silver(I) molybdate (Ag₂MoO₄) (space group No. 8) by HSE06 -> calculated minimum direct energy gap 3.44 eV, calculated E_g^SOC 3.01 eV; vs experiment: Ag2MoO4 (Fd-3m): optical gap = 3.38 eV (the highest of five samples, the lowest being 3.30 eV, at an unstated temperature, by diffuse reflectance, on a powder)
Na₆CdF₈ (space group No. 225) by r²SCAN -> calculated minimum direct energy gap 5.49 eV